DFT results

r²SCAN+rVV10 gives Pb2HfO4 (P4_2/mbc) a CBM effective mass of 0.49 m_0.

PBEsol predicts that In5GaP5As (P3m1) ((11-20) biaxial strain, ε = -1%) has a cell volume per atom of 24.6 Å³ per atom.

WC gives A15 Cr3Ge ((111) biaxial strain, ε = -1.5%) a DOS within ~0.2 eV of E_F of 0.748 states/eV per atom.

PBEsol gives V3GaO8 (Cm) a cell volume per atom of 11.1 Å³ per atom.

SOGGA gives SrRu2P2 (I4/mmm) an E_form of -0.94 eV/atom.

HSE06 predicts that Au5Cu (P4/mmm) has a min. optical phonon freq. at Γ (imag. as negative) of 37.20 cm-1.

PBEsol predicts that Ti2CoGa3 (P4/mmm) has a cell volume per atom of 13.9 Å³ per atom.

BEEF-vdW predicts that Zr2C (P-3m1) has an E_form of -0.63 eV/atom.

PBEsol gives Ga5P2As2Sb (R3m) ((10-10) biaxial strain, ε = -0.5%) a min. optical phonon freq. at Γ (imag. as negative) of 37.45 cm-1.

LDA gives Rb2Ag2SeTe (P-6m2) an elastic stiffness constant C44 of 14.73 GPa, a polycrystalline Poisson's ratio ν (Hill average) of 0.277, a polycrystalline longitudinal elastic wave velocity v_l of 3.217 km s⁻¹, a transverse wave speed c_T in a polycrystalline solid of 1.787 km s⁻¹ and a Debye temperature from elastic constants of 192.1 K.

HSE06 predicts that FeAsS4 (C2/m) (remark: not the ground state) has a theoretical band-gap energy of 0.77 eV.

r2SCAN predicts that RuCuAl6 (Fm-3m) has a volumetric mass density of 4.752 g/cc, an average distance from each atom to its closest neighbor of 2.722 Å, a unit-cell parameter a of 7.699 Å and a ⟨d⟩ from the Ru site to its 12 NNs of 2.722 Å.

HSE06 predicts that HfAl2 (Cmmm) has a theoretical band-gap energy of 0.00 eV.

PBEsol predicts that MgCuIn (F-43m) has a theoretical band-gap energy of 0.00 eV.

optB88-vdW predicts that LiNbO3-type MgTiO3 has a directionally averaged hole effective mass (harmonic mean) of 1.957 m_0.

r2SCAN gives L12 VPt3 (ε_[001] = +3%, uniaxial) a magnetic moment of 0.34 Bohr magnetons per atom. Experimentally, unstrained VPt3 (Pm-3m) has a saturation moment per atom of 0.025 μB (4.2 K, high-field magnetization to 150 kOe).